Computed values

| Formula | Space group | Case | observed | Method | Remark | Calculated Eg (direct) [eV] |
|---|---|---|---|---|---|---|
| Sc4N2Se3 | No. 12 | - | - | HSE06 hybrid DFT | - | 2.355 |
| radium thallium tantalum oxide Ra2TlTaO6 | No. 225 | - | - | r2SCAN meta-GGA | - | 2.703 |
| La3AuS6 | P-1 | (110) surface, 3.6 Å film | - | HSE06 hybrid DFT | - | 1.859 |
| AcZn2VN4 | I-42m | (100) surface, 8.0 Å film | - | HSE06 hybrid DFT | - | 1.529 |
| thallium iodide TlI3 | No. 62 | (010) slab, 12.4 Å film | - | HSE12s | - | 2.573 |
| HgC4N2H4Br2 | No. 12 | (100) slab, 11.9 Å film | - | r2SCAN meta-GGA | - | 2.428 |
| cadmium hafnium fluoride CdHfF6 | No. 225 | (001) slab, 4.2 Å film | - | HISS+SOC | - | 7.515 |
| InAl3P2As2 | No. 160 | (11-20) slab, 10.0 Å film | - | HSE06 hybrid DFT | - | 1.903 |
| calcium magnesium sulfide CaMg2S3 | No. 71 | (010) slab, 10.8 Å film | - | SCAN+rVV10 | - | 3.734 |
| SnFBr | No. 11 | - | - | HSEsol | - | 3.512 |
| perovskite CdSnO3 | - | (100) slab, 11.2 Å film | bulk CdSnO3 (Pnma): optical gap = 3.0 eV (at an unstated temperature) | r2SCAN meta-GGA | - | 1.487 |
| WSTe | No. 6 | - | - | WC | - | 1.135 |
| Sr2HgAsSb | Cmc21 | (100) surface, 6.9 Å film | - | TASK | - | 1.973 |
| ZrPt2Se5Te | No. 8 | freestanding sheet, 1 layer | - | HSEsol | - | 1.443 |
| HfTeH2 | No. 160 | - | - | DFT (PBEsol) | doubtful: the gap is so narrow that the bands may be crossed or inverted | 0.694 |
| pyrite-type ZnO2 | - | (001) slab, 7.3 Å film | - | TM | - | 2.256 |
| beta-SrCN2 | - | - | - | N12-SX | - | 5.300 |
| Pb3S2Se | No. 15 | (010) slab, 12.7 Å film | - | HSE06 hybrid DFT | - | 1.653 |
| scandium bismuth selenide ScBiSe3 | No. 11 | (100) slab, 13.0 Å film | - | r2SCAN meta-GGA | - | 1.246 |
| tin tantalum oxide SnTaO3 | No. 5 | (100) slab, 10.3 Å film | - | HSE12 | - | 1.560 |
| magnesium gallium arsenide MgGaAs | No. 5 | (100) slab, 3.7 Å film | - | DFT-LDA | - | 0.288 |
| Pb2SSe | I41/amd | (101) surface, 10.7 Å film | bulk PbS0.5Se0.5 (alloy, Fm-3m): band gap = 0.33 eV (300 K) | HSEsol | - | 1.534 |
| lead tin telluride PbSn5Te6 | No. 12 | (010) slab, 20.1 Å film | - | r2SCAN meta-GGA | - | 0.272 |
| potassium silver selenide KAgSe | No. 129 | (100) slab, 4.4 Å film | - | DFT (PBEsol) | - | 0.441 |
| ordered Ga0.4Al0.6Sb | No. 119 | (100) slab, 8.7 Å film | - | HISS | - | 1.660 |
| MgGa2SiN4 | No. 121 | (100) slab, 9.1 Å film | - | r2SCAN meta-GGA | - | 0.375 |
| TlInF3 | C2/m | - | - | HSE06 hybrid DFT | - | 3.679 |
| ZrSeTe | No. 186 | freestanding sheet, 3 layers | - | mBEEF | doubtful: the gap is so narrow that the bands may be crossed or inverted | 0.681 |
| thallium palladium selenide Tl2Pd3Se4 | No. 69 | (110) slab, 10.8 Å film | - | DFT-LDA | - | 0.188 |
| Pb4O2SBr2 | C2/m | (010) surface, 4.1 Å film | - | DFT-LDA | - | 2.178 |
| lanthanum oxide LaO2 | No. 38 | (010) slab, 7.4 Å film | - | r2SCAN+D4 | - | 2.298 |
| sodium zirconium selenide Na2ZrSe3 | No. 12 | (010) slab, 6.0 Å film | - | mBEEF | - | 1.143 |